Computed values

Co3Ag4Cu [P2/m, No. 10] by EAM (force field) -> lowest ω_opt(Γ) (< 0 if imaginary) 39.03 1/cm
aluminum arsenate [C2221, No. 20], -2% equibiaxial strain in (001) by HSE06 -> volume 15.5 Å^3/atom [experiment: unstrained AlAsO4 (P3121): volume 13.61 Å³/atom (173 K, diffraction)]
ordered Ga0.2Al0.8P0.2As0.8 [R3m, No. 160], lattice parameters set to InAl4PAs4 values by HSE06 -> calculated Eg 1.99 eV
samarium disulfide [P21/c, No. 14] by PBEsol -> density of states N(E) averaged over approximately EF ± 0.4 eV 2.354 states/eV per atom, spin polarisation near the Fermi level 94.46 %, maximum site-projected spin moment 5.188 Bohr magnetons
GaNbO4 [C2/m], -0.75% uniaxial strain along [100] by HSE06 -> calculated Eg 5.22 eV
MnPd2 [C2/m] by r2SCAN -> length of lattice vector a 8.468 Å, b-axis length 3.996 Å, lattice constant c 5.473 Å, volumetric mass density 9.915 g/cm3, average distance from each atom to its closest neighbor 2.703 Å, β (conventional cell) 104.4 degrees
MgHg3Se2Te2 [Cmmm] by MACE-MPA-0 (machine-learned potential) -> lowest ω_opt(Γ) (< 0 if imaginary) -76.22 1/cm
MgZnO2 [I-42d], +0.75% biaxial strain in the (001) plane by DD-RSH-CAM -> calculated lowest direct bandgap 5.304 eV [experiment: MgZnO2 (alloy, P63mc): band gap 4.5 eV (film)]
SrFe2O6 [P63/mcm, No. 193], lattice parameters set to SrRu2O6 values by PBEsol -> net spin moment 0.67 μB per atom
Zr3NbTi2Ge4 [Amm2], +0.8% biaxial strain in the (100) plane by r2SCAN -> volume 18.1 Å^3/atom
TiMoReS6 [P3m1, No. 156], 4 GPa by HISS -> maximum site-projected spin moment 0.608 Bohr magnetons
Hf6CoS2 [P-62m, No. 189] by r²SCAN+rVV10 -> volume 17.4 Å^3/atom
zinc titanium nitride [P3m1, No. 156] by WC -> calculated lowest direct bandgap 1.355 eV
MgPdO3 [P63/mmc, No. 194] by MGGAC -> hole effective mass (harmonic mean over directions) 2.158 m₀
ordered Ga0.4Al0.6As0.2Sb0.8 [Cm, No. 8], +1% axial strain in the [010] direction by sX-LDA -> calculated lowest direct bandgap 0.800 eV
ordered MnHgSe0.5Te1.5 [Cm, No. 8] by MACE-MPA-0 (machine-learned potential) -> heat of formation -0.20 eV atom⁻¹
ordered Mg1.5Zn0.5PbS2Se [P1, No. 1], +1.5% equibiaxial strain in (001) by HSE06 -> volume 26.8 Å^3/atom
ε-Au3In, +1.5% equibiaxial strain in (001) by PBEsol -> density of states N(E) averaged over approximately EF ± 0.2 eV 0.327 states/eV per atom, average in-plane stress (σxx + σyy)/2 (tensile > 0) 1.693 GPa
Cu8Ga [I4/mmm, No. 139] by HSEsol -> volume 11.8 Å^3/atom
dolomite CaMgC2O6 [R-3, No. 148], +1.6% axial strain in the [11-20] direction by HSE06 -> effective mass of electrons 1.58 m₀
YSc2Ga2N5 [R3m, No. 160], lattice parameters set to YSc2In2N5 values by HSEsol -> calculated Eg 1.96 eV
Li2CdGeSe3Te [Cm, No. 8] by r2SCAN -> heat of formation -0.82 eV atom⁻¹
cubic CsPbCl3 [Pm-3m] by r2SCAN -> volume 36.4 Å^3/atom [experiment: volume 35.22 Å³/atom (diffraction)]
Al4BAs3Sb2 [Cm, No. 8] by optB88-vdW -> hole effective mass (harmonic mean over directions) 0.230 m₀